Calculated properties

With r²SCAN, we obtain for InCu [P63/mmc] (remark: without LO-TO splitting) a maximum zone-center phonon frequency (no LO-TO splitting) of 246 1/cm.
Calculations on MgLa₂HfO₆ [#12] with GGA-PBEsol (remark: without LO-TO splitting) yield a maximum zone-center phonon frequency (no LO-TO splitting) of 702 1/cm.
With r²SCAN, we obtain for CaZr₂Pt₂ [#139] (remark: without LO-TO splitting) a maximum zone-center phonon frequency (no LO-TO splitting) of 230 1/cm.
Calculations on PbZn₂Te₃ [#44] with r²SCAN (remark: without LO-TO splitting) yield a maximum zone-center phonon frequency (no LO-TO splitting) of 176 1/cm.
Calculations on La6Te4SO [C2/m] with GGA-PBEsol (remark: without LO-TO splitting) yield a maximum zone-center phonon frequency (no LO-TO splitting) of 274 1/cm.
With HSE, we obtain for Ti₂NbPd [#225] (remark: without LO-TO splitting) a maximum zone-center phonon frequency (no LO-TO splitting) of 233 1/cm.
Calculations on Y2ZnIn [P4/mmm] with GGA-PBEsol (remark: without LO-TO splitting) yield a maximum zone-center phonon frequency (no LO-TO splitting) of 155 1/cm.
With HSE, we obtain for Sc₂PBi [#194] (at 0.5 GPa) (remark: without LO-TO splitting) a maximum zone-center phonon frequency (no LO-TO splitting) of 295 1/cm.
With r²SCAN, we obtain for Mg₂BeZnS₄ [#160] (remark: without LO-TO splitting) a maximum zone-center phonon frequency (no LO-TO splitting) of 625 1/cm.
Calculations on Lu₂CrO₆ [#121] (+3% shear strain between [110] and [001]) with GGA-PBEsol (remark: without LO-TO splitting) yield a maximum zone-center phonon frequency (no LO-TO splitting) of 967 1/cm.
With GGA-PBEsol, we obtain for Mg₄IrPdIn₂ [#187] (remark: without LO-TO splitting) a maximum zone-center phonon frequency (no LO-TO splitting) of 299 1/cm.
With PET-OMat-S (machine-learned potential), we obtain for In₂Al₂PAs₃ [#115] (remark: without LO-TO splitting) a maximum zone-center phonon frequency (no LO-TO splitting) of 360 1/cm.
With MACE-MPA-0 (machine-learned potential), we obtain for In₃GaP₂Sb₂ [#8] (remark: without LO-TO splitting) a maximum zone-center phonon frequency (no LO-TO splitting) of 306 1/cm.
Calculations on ZrAuIn₂ [#123] with rev-vdW-DF2 (remark: without LO-TO splitting) yield a maximum zone-center phonon frequency (no LO-TO splitting) of 195 1/cm.
With r²SCAN, we obtain for B11 TiAu [P4/nmm] (+1.12% shear strain between [110] and [001]) (remark: without LO-TO splitting) a maximum zone-center phonon frequency (no LO-TO splitting) of 288 1/cm.
Calculations on OsSi₄As₄ [#1] (on the lattice of OsSi4P4) with r²SCAN (remark: without LO-TO splitting) yield a maximum zone-center phonon frequency (no LO-TO splitting) of 519 1/cm.
Calculations on KNa₄F₅ [#166] with r²SCAN (remark: without LO-TO splitting) yield a maximum zone-center phonon frequency (no LO-TO splitting) of 388 1/cm.
Calculations on ReB2-type ruthenium diboride with PET-MAD-S 1.6 (machine-learned potential) (remark: without LO-TO splitting) yield a maximum zone-center phonon frequency (no LO-TO splitting) of 682 1/cm.
With GGA-PBEsol, we obtain for FeGa₂Al₆ [#189] (remark: without LO-TO splitting) a maximum zone-center phonon frequency (no LO-TO splitting) of 324 1/cm.
Calculations on LaAgTe [#129] (-1.5% uniaxial strain along [100]) with r²SCAN (remark: without LO-TO splitting) yield a maximum zone-center phonon frequency (no LO-TO splitting) of 142 1/cm.
With r²SCAN, we obtain for half-Heusler ScPdBi [F-43m] (remark: without LO-TO splitting) a maximum zone-center phonon frequency (no LO-TO splitting) of 193 1/cm.
With rev-vdW-DF2, we obtain for ZrRu2Sn [Fm-3m] (remark: without LO-TO splitting) a maximum zone-center phonon frequency (no LO-TO splitting) of 203 1/cm.
With r²SCAN, we obtain for Ni7Zn [Fm-3m] (remark: without LO-TO splitting) a maximum zone-center phonon frequency (no LO-TO splitting) of 307 1/cm.
With r²SCAN, we obtain for RbCuC2 [P4/mmm] (remark: without LO-TO splitting) a maximum zone-center phonon frequency (no LO-TO splitting) of 1988 1/cm. When RbCuC2 (P42/mmc) is measured, the highest zone-centre phonon is 1949 cm⁻¹ (powder, FT-Raman).
With GGA-PBEsol, we obtain for SnVAsO₆ [#149] (remark: not the ground state; without LO-TO splitting) a maximum zone-center phonon frequency (no LO-TO splitting) of 585 1/cm.
With PET-MAD-S 1.6+D3(BJ) (machine-learned potential), we obtain for ZrSnSSe₃ [#156] (at 1 GPa) (remark: without LO-TO splitting) a maximum zone-center phonon frequency (no LO-TO splitting) of 306 1/cm.
Calculations on WPt₂ [#71] (-1.5% uniaxial strain along [100]) with GGA-PBEsol (remark: without LO-TO splitting) yield a maximum zone-center phonon frequency (no LO-TO splitting) of 189 1/cm.
Calculations on Sr₄BaS₅ [#139] with GGA-PBEsol (remark: without LO-TO splitting) yield a maximum zone-center phonon frequency (no LO-TO splitting) of 262 1/cm.
Calculations on LiTiNO [#59] with GGA-PBEsol (remark: without LO-TO splitting) yield a maximum zone-center phonon frequency (no LO-TO splitting) of 639 1/cm.
With N12, we obtain for ZrNbZn [#107] (remark: without LO-TO splitting) a maximum zone-center phonon frequency (no LO-TO splitting) of 202 1/cm.
With HSE, we obtain for TiVC [#11] (remark: without LO-TO splitting) a maximum zone-center phonon frequency (no LO-TO splitting) of 715 1/cm.
Calculations on Sn₅Ge₃Si₂ [#8] with PET-MAD-S 1.6 (machine-learned potential) (remark: without LO-TO splitting) yield a maximum zone-center phonon frequency (no LO-TO splitting) of 350 1/cm.